Computed values

* cubic ZrCoP in F-43m, no. 216: DFT (LDA) (remark: doubtful) electron effective mass 2.52 m₀
* monoclinic AgSbO2 in C2/m, no. 12: SevenNet-0 (machine-learned potential) atomic volume 18.2 Å³ per atom
* wurtzite AlAs, using the GaAs cell parameters: CHGNet 0.3.0 (machine-learned potential) Hill shear modulus 12.98 GPa, VRH Young's modulus 36.21 GPa, elastic stiffness constant C11 69.10 GPa, elastic stiffness constant C12 56.47 GPa, elastic stiffness constant C13 42.78 GPa, elastic stiffness constant C33 98.58 GPa [experimental value: unstrained AlAs (F-43m): shear modulus = 44 GPa, Young's modulus = 116 GPa]
* monoclinic NbWIr2O8 in Pm, no. 6: vdW-DF average DOS within approximately ±0.4 eV of the Fermi level 0.462 states/eV per atom
* hexagonal MnB2 in P6/mmm, no. 191, biaxial ε_∥ = +3%, (0001) plane: DFT-PBE calculated bandgap 0.00 eV [experimental value: unstrained MnB2 (P6/mmm): band gap = 0 eV (a metal, no gap)]
* orthorhombic W3ReO12 in Pmm2, no. 25: DFT-PBEsol ΔH_f -2.07 eV/atom
* trigonal MgCdZn2S4 in P3m1, no. 156, +0.75% strain applied along the [11-20] axis: DFT-PBE atomic volume 22.4 Å³ per atom
* Ag, under an applied pressure of 6 GPa: optB88-vdW atomic volume 17.2 Å³ per atom [experimental value: Ag (Fm-3m) at ambient pressure: volume = 16.87 Å³/atom (diffraction)]
* tetragonal MnFe2Pt4Ni5 in P4mm, no. 99: DFT-PBEsol net magnetic moment μ 1.17 μB per atom
* MoNi4 in I4/m: PET-OMat-S (machine-learned potential) atomic volume 11.6 Å³ per atom [experimental value: volume = 11.66 Å³/atom (diffraction)]
* calcite-type FeBO3 in R-3c: BLYP maximum site-projected spin moment 3.781 μB [experimental value: ordered moment = 4.7 μB (for Fe, at 77 K)]
* monoclinic Ba2SrTi3O9 in Cm, no. 8, +1% biaxial strain in (001), no Poisson relaxation: DFT-r2SCAN (remark: doubtful) hole effective mass m_h* harmonically averaged over directions 1.297 m₀
* trigonal AlBP2 in P-3m1, no. 164: DFT (LDA) (remark: doubtful: the cell's symmetry or starting geometry may have kept it from a lower structure) average DOS within approximately ±0.2 eV of the Fermi level 0.317 states/eV per atom
* rhombohedral NaAg4Sb2 in R-3m, no. 166: WC (remark: doubtful: it includes the strain energy of another functional's geometry) ΔH_f -0.08 eV/atom
* Ta3NbC4 in I4/mmm, -0.75% uniaxial strain along [100]: PET-MAD-S 1.6 (machine-learned potential) atomic volume 11.1 Å³ per atom
* tetragonal BaHfS3 in I4/mcm, no. 140: DFT-r2SCAN (remark: doubtful) hole effective mass m_h* harmonically averaged over directions 1.275 m₀